DFT results

Formula  Symmetry  Case  Functional  Remark  Vacuum work function [eV]  measured
beta-molybdenum ditelluride  -  ultrathin sheet, 2 layers  DFT (r2SCAN)  -  4.57  MoTe2 (1T' (monoclinic), P21/m): work function 4.5 eV (film, UPS)
RuAs  Pnma  (001) surface, 9.5 Å film  DFT (r2SCAN)  -  5.02  -
tetragonal PdAu3(100) surface  I4/mmm  6.1 Å film  DFT-PBEsol  -  5.28  -
HfTaS2Te2  -  sheet  DFT-PBE  -  4.58  -
monoclinic ordered NiGe0.5Si0.5(010) surface  P21/m  6.9 Å film  PBE+rVV10L  -  4.72  -
orthorhombic TiPtSi2(100) surface  Pmn21  6.1 Å film  optB88-vdW  -  4.82  -
trigonal tellurium(0001) surface  -  8.0 Å film  DFT (LDA)  doubtful  5.15  Te (hexagonal, P3121): work function 4.95 eV
MgZn2-type ZrRu2(10-10) surface  -  8.9 Å film  DFT-PBEsol  -  3.97  -
GeSb2SeTe3  -  arsenic-on-tellurium substitution (next to 3 Sb) in a sheet, 1 in 12  DFT (LDA)  doubtful  5.20  -
orthorhombic platinum silicide(100) surface  Pnma  11.1 Å film  DFT-PBEsol  -  5.06  PtSi (Pnma): work function 5.4 eV (300 K)
dhcp aluminum(0001) surface  P63/mmc  4.7 Å film  DFT (r2SCAN)  -  4.22  Al (phase not stated): work function 4.28 eV (polycrystal or average over low-index faces)
TaNbSe3  P21/m  (010) surface, 3.4 Å film  RPBE  -  4.49  -